* La10Sb3Te3 [P-62m]: r2SCAN+rVV10 average volume per atom 32.3 Å³/atom
* CaSc(BO3)2 [R-3]: r2SCAN average volume per atom 11.3 Å³/atom
* SrAuGe [Pmmm]: r2SCAN average volume per atom 25.2 Å³/atom
* Ti3RhC [Imma]: r2SCAN average volume per atom 14.0 Å³/atom
* H2PSeU2 [P-3m1, No. 164]: r2SCAN average volume per atom 16.8 Å³/atom
* FGaO6P2 [C2/c, No. 15]: r2SCAN average volume per atom 12.8 Å³/atom
* RhTi3Se6 [R-3]: r2SCAN average volume per atom 19.9 Å³/atom
* Zn3(BO3)2 [C2/c]: r2SCAN average volume per atom 11.1 Å³/atom; vs experimental value: volume = 11.16 Å³/atom (diffraction)